Calculated properties

Formula & Symmetry & System & Theory & Remark & Result & measured \\
\hline
2H-zinc selenide & - & - & PBEsol & - & elastic tensor component C33 124.7 GPa; elastic tensor component C44 23.48 GPa; polycrystalline Poisson's ratio ν (Hill average) 0.311; vL (polycrystal) 4.381 km s⁻¹; polycrystalline transverse sound velocity 2.293 km s⁻¹; ΘD (elastic) 271.0 K & ZnSe (F-43m): Poisson's ratio 0.28 (polycrystal, CVD), longitudinal speed of sound 4.37 km/s, transverse speed of sound 2.46 km/s, Debye temperature 276 K \\
WMoN2 & P3m1 & - & PBE & - & elastic tensor component C33 623.5 GPa; elastic tensor component C44 50.56 GPa & - \\
tetragonal Cd4O4PY & No. 123 & - & r2SCAN & - & elastic tensor component C33 154.9 GPa; elastic tensor component C44 32.41 GPa; polycrystalline Poisson's ratio ν (Hill average) 0.322; vL (polycrystal) 4.909 km s⁻¹; polycrystalline transverse sound velocity 2.516 km s⁻¹; ΘD (elastic) 330.1 K & - \\
trigonal platinum diselenide & No. 164 & on the lattice of PtS2 & PBE+D3(BJ) & - & elastic tensor component C33 153.7 GPa; elastic tensor component C44 98.99 GPa; polycrystalline Poisson's ratio ν (Hill average) 0.314 & PtSe2 (layered, P-3m1): C33 31.8 GPa (film, low-frequency Raman and coherent phonon spectroscopy) \\
tetragonal Ba2HfO4 & No. 139 & - & PBE & - & elastic tensor component C33 181.8 GPa; elastic tensor component C44 46.28 GPa; polycrystalline Poisson's ratio ν (Hill average) 0.270; vL (polycrystal) 5.130 km s⁻¹; polycrystalline transverse sound velocity 2.881 km s⁻¹; ΘD (elastic) 370.4 K & - \\
rhombohedral I4PbSn & No. 166 & - & rev-vdW-DF2 & - & elastic tensor component C33 19.60 GPa; elastic tensor component C44 6.69 GPa; polycrystalline Poisson's ratio ν (Hill average) 0.285 & - \\
trigonal selenium & No. 152 & - & LDA & - & elastic tensor component C33 117.8 GPa; elastic tensor component C44 47.69 GPa; polycrystalline Poisson's ratio ν (Hill average) 0.234; vL (polycrystal) 3.572 km s⁻¹; polycrystalline transverse sound velocity 2.104 km s⁻¹; ΘD (elastic) 244.0 K & Se (amorphous): Poisson's ratio 0.331 (298 K), longitudinal speed of sound 1.83 km/s, transverse speed of sound 0.96 km/s (290 K); Se (trigonal, P3121): Debye temperature 151 K (measured at about half the Debye temperature) \\
hexagonal cadmium sulfide & No. 186 & on the lattice of CdSe & PBE & - & elastic tensor component C33 56.47 GPa; elastic tensor component C44 16.21 GPa; polycrystalline Poisson's ratio ν (Hill average) 0.230; vL (polycrystal) 3.573 km s⁻¹; polycrystalline transverse sound velocity 2.117 km s⁻¹; ΘD (elastic) 225.1 K & unstrained CdS (P63mc): Poisson's ratio 0.364 (isotropic average of measured elastic constants), longitudinal speed of sound 4.25 km/s (single crystal, low temperature, resonant Brillouin scattering), transverse speed of sound 1.8 km/s (300 K), Debye temperature 210 K (300 K); unstrained CdS (greenockite, P63mc): C44 15 GPa (298 K); unstrained CdS (hexagonal (6mm), P63mc): C33 93.9 GPa (single crystal) \\
CuAu-ordered Ga2PAs & P-4m2 & - & LDA & - & elastic tensor component C33 128.8 GPa; elastic tensor component C44 61.67 GPa; polycrystalline Poisson's ratio ν (Hill average) 0.257; calculated Vickers hardness (empirical relation) 7.349 GPa; vL (polycrystal) 5.562 km s⁻¹; polycrystalline transverse sound velocity 3.180 km s⁻¹ & - \\
trigonal BaF6GaLi & No. 149 & - & PBE & - & elastic tensor component C33 81.73 GPa; elastic tensor component C44 30.60 GPa & - \\
trigonal AlAs2Ga2Sb & No. 156 & - & r2SCAN & - & elastic tensor component C33 137.2 GPa; elastic tensor component C44 36.34 GPa; polycrystalline Poisson's ratio ν (Hill average) 0.241; calculated Vickers hardness (empirical relation) 6.218 GPa; vL (polycrystal) 4.971 km s⁻¹; polycrystalline transverse sound velocity 2.904 km s⁻¹ & - \\
hexagonal gallium nitride & - & - & PBEsol & - & elastic tensor component C33 380.4 GPa; elastic tensor component C44 91.14 GPa; polycrystalline Poisson's ratio ν (Hill average) 0.266; calculated Vickers hardness (empirical relation) 16.14 GPa; vL (polycrystal) 7.409 km s⁻¹; polycrystalline transverse sound velocity 4.182 km s⁻¹ & C33 398 GPa (wurtzite, single crystal, bulk), C44 105 GPa (298 K), Poisson's ratio 0.183 (298 K), microindentation hardness 10.2 GPa (wurtzite), longitudinal speed of sound 7.799 km/s (single crystal, average of measured single-crystal elastic constants), transverse speed of sound 4.444 km/s (single crystal, average of measured single-crystal elastic constants) \\
wurtzite AlN & P63mc & - & PBE & - & elastic tensor component C33 355.1 GPa; elastic tensor component C44 112.6 GPa; polycrystalline Poisson's ratio ν (Hill average) 0.240; calculated Vickers hardness (empirical relation) 18.39 GPa; vL (polycrystal) 10.54 km s⁻¹; polycrystalline transverse sound velocity 6.166 km s⁻¹ & C33 389 GPa (wurtzite, 298 K), C44 125 GPa, Poisson's ratio 0.25 (hexagonal, ceramic), microindentation hardness 12 GPa (hexagonal), longitudinal speed of sound 10570 m/s, transverse speed of sound 6.4 km/s (from the single-crystal elastic constants) \\
hexagonal diamond Si & P63/mmc & - & GFN1-xTB (tight binding) & - & elastic tensor component C33 171.1 GPa; elastic tensor component C44 34.59 GPa; polycrystalline Poisson's ratio ν (Hill average) 0.271; calculated Vickers hardness (empirical relation) 6.768 GPa; vL (polycrystal) 8.208 km s⁻¹; polycrystalline transverse sound velocity 4.601 km s⁻¹ & Si (Fd-3m): longitudinal speed of sound 8430 m/s, transverse speed of sound 5.5 km/s; Si (cubic, Fd-3m): Knoop hardness 1150 kgf/mm² (298 K); Si (diamond cubic, Fd-3m): Poisson's ratio 0.28 (300 K, (100) orientation) \\
2H-MoSe2 & P63/mmc & at 1 GPa & LDA & - & elastic tensor component C33 69.97 GPa; elastic tensor component C44 24.00 GPa & MoSe2 (P63/mmc) at ambient pressure: C33 54.9 GPa (femtosecond pump-probe), C44 18.8 GPa (single crystal, micro-Brillouin light scattering) \\
trigonal C4NbSi3 & No. 156 & - & GFN1-xTB (tight binding) & - & elastic tensor component C33 339.8 GPa; elastic tensor component C44 61.71 GPa; polycrystalline Poisson's ratio ν (Hill average) 0.279; vL (polycrystal) 8.586 km s⁻¹; polycrystalline transverse sound velocity 4.750 km s⁻¹; ΘD (elastic) 690.0 K & - \\
Sc2Pd2Pb & P4/mbm & - & PBEsol & - & elastic tensor component C33 141.8 GPa; elastic tensor component C44 38.24 GPa; polycrystalline Poisson's ratio ν (Hill average) 0.342; vL (polycrystal) 4.153 km s⁻¹; polycrystalline transverse sound velocity 2.033 km s⁻¹; ΘD (elastic) 253.5 K & - \\
SnGe3 & P-4m2 & - & r2SCAN+rVV10 & - & elastic tensor component C33 106.3 GPa; elastic tensor component C44 52.53 GPa; polycrystalline Poisson's ratio ν (Hill average) 0.227; calculated Vickers hardness (empirical relation) 6.406 GPa; vL (polycrystal) 4.678 km s⁻¹; polycrystalline transverse sound velocity 2.781 km s⁻¹ & - \\
rhombohedral AgHg2InY4 & No. 166 & - & PBEsol & - & elastic tensor component C33 122.8 GPa; elastic tensor component C44 24.99 GPa; polycrystalline Poisson's ratio ν (Hill average) 0.331; vL (polycrystal) 3.605 km s⁻¹; polycrystalline transverse sound velocity 1.810 km s⁻¹; ΘD (elastic) 208.1 K & - \\
trigonal Cd2SSe & No. 156 & - & PBE & - & elastic tensor component C33 80.42 GPa; elastic tensor component C44 13.34 GPa & - \\
wurtzite beryllium telluride & No. 186 & - & PBE & - & elastic tensor component C33 131.8 GPa; elastic tensor component C44 33.39 GPa & - \\
hexagonal GeSi & No. 187 & - & GFN1-xTB (tight binding) & - & elastic tensor component C33 147.9 GPa; elastic tensor component C44 32.32 GPa; polycrystalline Poisson's ratio ν (Hill average) 0.290; calculated Vickers hardness (empirical relation) 5.767 GPa; vL (polycrystal) 5.963 km s⁻¹; polycrystalline transverse sound velocity 3.240 km s⁻¹ & - \\
trigonal As6InSc2Y3 & No. 156 & - & r2SCAN & - & elastic tensor component C33 143.0 GPa; elastic tensor component C44 45.04 GPa; polycrystalline Poisson's ratio ν (Hill average) 0.260; vL (polycrystal) 5.142 km s⁻¹; polycrystalline transverse sound velocity 2.929 km s⁻¹; ΘD (elastic) 340.6 K & - \\
trigonal AsIn3NP & No. 156 & - & PBEsol & - & elastic tensor component C33 140.8 GPa; elastic tensor component C44 24.72 GPa; polycrystalline Poisson's ratio ν (Hill average) 0.335; calculated Vickers hardness (empirical relation) 4.005 GPa; vL (polycrystal) 4.345 km s⁻¹; polycrystalline transverse sound velocity 2.165 km s⁻¹ & - \\
tetragonal Al2GaP3 & No. 119 & - & PBEsol & - & elastic tensor component C33 129.4 GPa; elastic tensor component C44 61.49 GPa & - \\
tetragonal AlInP2 & No. 115 & on the lattice of GaAlP2 & rVV10 & - & elastic tensor component C33 137.9 GPa; elastic tensor component C44 48.12 GPa & - \\
trigonal Al5GaN6 & No. 156 & - & PBEsol & - & elastic tensor component C33 362.7 GPa; elastic tensor component C44 105.9 GPa; polycrystalline Poisson's ratio ν (Hill average) 0.255; calculated Vickers hardness (empirical relation) 17.61 GPa; vL (polycrystal) 9.707 km s⁻¹; polycrystalline transverse sound velocity 5.567 km s⁻¹ & - \\
tetragonal BInSb2 & No. 115 & - & PBEsol & - & elastic tensor component C33 107.2 GPa; elastic tensor component C44 36.54 GPa; polycrystalline Poisson's ratio ν (Hill average) 0.305; calculated Vickers hardness (empirical relation) 4.224 GPa; vL (polycrystal) 4.065 km s⁻¹; polycrystalline transverse sound velocity 2.154 km s⁻¹ & - \\
hexagonal MoReS8W2 & No. 187 & - & GFN1-xTB (tight binding) & doubtful: it relaxed to a cell whose proportions differ from the given one's by over 8% & elastic tensor component C33 81.82 GPa; elastic tensor component C44 8.31 GPa & - \\
Sc2PCl3 & P4/mmm & on the lattice of Sc2PBr3 & PBE & - & elastic tensor component C33 97.48 GPa; elastic tensor component C44 17.18 GPa; polycrystalline Poisson's ratio ν (Hill average) 0.193; vL (polycrystal) 5.476 km s⁻¹; polycrystalline transverse sound velocity 3.378 km s⁻¹; ΘD (elastic) 376.1 K & - \\
YScInN3 & P3m1 & - & PBEsol & - & elastic tensor component C33 343.5 GPa; elastic tensor component C44 89.28 GPa; polycrystalline Poisson's ratio ν (Hill average) 0.260; vL (polycrystal) 7.175 km s⁻¹; polycrystalline transverse sound velocity 4.086 km s⁻¹; ΘD (elastic) 580.1 K & - \\
CrNbSe4 & P-6m2 & - & rVV10 & doubtful & elastic tensor component C33 51.71 GPa; elastic tensor component C44 8.61 GPa; polycrystalline Poisson's ratio ν (Hill average) 0.290 & - \\